Calculated properties

We ran PET-MAD-S 1.6 (machine-learned potential) on CTi in P6_3/mmc and found that its formation energy from the elements is -0.78 eV atom⁻¹. Experimentally, CTi (Fm-3m) has a formation enthalpy of -183.4 kJ/mol (298 K).
When C3Si in R3m (-0.75% (0001) biaxial strain) is calculated with MEAM (force field), the mean atomic volume is 7.1 Å3/atom.
We ran PBEsol0 on WMoS3Se in P3m1 (+0.8% biaxial strain in the (0001) plane) and found that its calculated direct band gap is 2.222 eV.
When BiNaO6Zr2 in R3 (-2% (10-10) biaxial strain) is calculated with MACE-MPA-0+D3(BJ) (machine-learned potential), the strain energy Es is 6.945 meV per atom and the avg. in-plane stress (+ = tension) is -4.044 GPa.
When wurtzite CdTe is calculated with SevenNet-l3i5 (machine-learned potential) (remark: without LO-TO splitting), the highest-frequency Γ mode without LO–TO splitting is 133 1/cm. In experiments on CdTe (F-43m), the highest zone-centre phonon is 141 cm⁻¹ (Raman scattering).
When Mg2O3Zn in P-3m1 (-2.4% (0001) biaxial strain) is calculated with HSE06@PBE, the calculated band gap Eg is 5.16 eV.
We ran PBE+D3(BJ) on Sb2Se2Te in R-3m (+3% (0001) biaxial strain) (remark: doubtful: the gap is so narrow that the bands may be crossed or inverted) and found that its calculated band gap Eg is 0.08 eV.
When BaO6SnSrZr in F-43m (+0.8% (001) biaxial strain) is calculated with MACE-MPA-0 (machine-learned potential), the strain energy Es is 1.753 meV per atom and the avg. in-plane stress (+ = tension) is 2.356 GPa.
We ran LDA on rhombohedral KNbO3 in R3m (+1% [0001] uniaxial strain) and found that its mean atomic volume is 12.4 Å3/atom. In the lab, unstrained KNbO3 (P4mm) shows a volume of 12.98 Å³/atom (diffraction).
We ran LDA on CoNi2PtSi4 in Pm (+2% (001) biaxial strain) and found that its DOS within ~0.2 eV of EF is 0.293 states/eV per atom.
When Cl3I3Ti2 in Amm2 is calculated with LDA (remark: doubtful), the DOS within ~0.2 eV of EF is 0.612 states/eV per atom and the DOS spin polarization near EF is 23.25 %.
When ScInAlN3 in P3m1 (+1.8% shear strain between [1-100] and [0001]) is calculated with PBE, the average distance from each atom to its closest neighbor is 2.175 Å, the minimum first-shell coordination distance d_min of In is 2.269 Å and the largest In–ligand distance in the first coordination shell is 2.345 Å.
When Y2PCl3 in P4/mmm (+1% uniaxial strain along [110]) is calculated with PBEsol, the a is 5.487 Å, the c-axis lattice parameter is 5.229 Å, the mass density is 3.324 g/cc, the average distance from each atom to its closest neighbor is 2.658 Å, the minimum first-shell coordination distance d_min of Y is 2.615 Å and the largest Y–ligand distance in the first coordination shell is 2.744 Å.
When Cl2Pb in Fm-3m (+1.5% [110] uniaxial strain) is calculated with GW (G₀W₀@PBEsol), the calculated direct band gap is 5.011 eV. In experiments on Cl2Pb (Pnma), the band gap is 4.86 eV (probably a direct gap, at an unstated temperature, from optical spectra, on microcrystals embedded in NaCl).
When CNTa4 in P312 (-1.6% (11-20) biaxial strain) is calculated with PBEsol, the a is 5.270 Å, the c-axis lattice parameter is 9.667 Å, the mass density is 15.83 g/cc, the average distance from each atom to its closest neighbor is 2.134 Å, the minimum first-shell coordination distance d_min of Ta is 2.132 Å and the largest Ta–ligand distance in the first coordination shell is 2.173 Å.
We ran PBE on HfO8Sn3 in Pm and found that its calculated band gap Eg is 2.21 eV.
When AuCl3In2 in P-3m1 is calculated with PBEsol, the calculated direct band gap is 1.136 eV.
When O5SiW in I4mm (at 10 gigapascals) is calculated with PBE, the calculated band gap Eg is 1.75 eV.
When AlN5Sc4 in Immm (+1.6% (010) biaxial strain) is calculated with PET-MAD-S 1.6 (machine-learned potential), the strain energy Es is 7.722 meV per atom and the avg. in-plane stress (+ = tension) is 6.879 GPa.
We ran PBE on Ba3O9SnTi2 in Amm2 (+2.4% [001] uniaxial strain) and found that its largest Ti–ligand distance in the first coordination shell is 2.281 Å and its ⟨ε⊥⟩ is -0.264 %.
We ran r²SCAN+D3(BJ) on an atomically thin sheet of Bi2SeTe2 (isotropic in-plane strain of -2%) and found that its VBM depth below vacuum is 5.41 eV.
When WMoSe4 in P-6m2 (+1% biaxial strain in the (0001) plane) is calculated with LDA, the hole conductivity effective mass (directional harmonic mean) is 0.826 mₑ, the strain energy Es is 2.615 meV per atom and the avg. in-plane stress (+ = tension) is 2.275 GPa.
When BiCl6LiRb2 in P4/mmm is calculated with PBE, the mean atomic volume is 32.4 Å3/atom.
When MoRu11 in Pmm2 is calculated with PBE, the a is 2.730 Å, the b lattice parameter is 12.94 Å, the c-axis lattice parameter is 4.729 Å, the mass density is 12.01 g/cc, the average distance from each atom to its closest neighbor is 2.658 Å and the minimum first-shell coordination distance d_min of Ru is 2.643 Å.